First-principles data

r2SCAN+rVV10 gives Ba$_4$CrSe$_5$ (P4/nmm, No. 129) a volume of 33 Å³/atom.
r2SCAN+rVV10 gives Cs2PbHgTe4 (I-42m) a net magnetic moment of 0.0 μB/atom.
r2SCAN+U predicts that Mg$_4$V$_5$O$_9$ (C2/m, No. 12) has a largest atomic moment of 2.19 μB, a magnetisation of 0.00 T and a lead of parallel spins over the best other order of -247 meV per magnetic atom.
HSEsol gives CuAl2PN4 (P-42m) a formation energy of -0.9 eV/atom.
r2SCAN+rVV10 gives Pb$_2$MgF$_6$ (P2$_1$, No. 4) a net magnetic moment of 0.0 μB/atom.
PBE gives Rb2HgO2 (I4/mmm) a volume of 26 Å³/atom. Experiment gives it a volume of 24.20 Å³/atom (diffraction).
r2SCAN+U predicts that TlCdCrF$_5$ (Pmmm, No. 47) has a volume of 19 Å³/atom.
r2SCAN predicts that AsO$_2$Cl$_3$ (Cc, No. 9) has a volume of 26 Å³/atom.
PBE gives IrBe$_2$ (Pnma, No. 62) a formation energy of -0.6 eV/atom.
r2SCAN+U predicts that Sr$_2$NiCoO$_5$ (Ima2, No. 46) (remark: the magnetic order is undecided) has a net magnetic moment of 0.1 μB/atom.
r2SCAN+U gives Rb$_2$NiF$_5$ (P4/mmm, No. 123) a volume of 18 Å³/atom.
r2SCAN predicts that MnFe5N2 (C2) has a largest atomic moment of 3.08 μB, a magnetisation of 1.31 T, a size of the spin polarisation at Fermi level of 45 % and a lead of parallel spins over the best other order of -18 meV per magnetic atom.
r2SCAN+rVV10 gives Cu5Ti2I13 (P1) a formation energy of -0.5 eV/atom.
HSE06 predicts that Li$_5$CuS$_3$ (Amm2, No. 38) has a volume of 14 Å³/atom.
HSE06 predicts that NaAgS (C2/m) has a theoretical band gap of 3.0 eV.
r2SCAN+D4 gives C5H4OS2 (P21) a net magnetic moment of 0.0 μB/atom.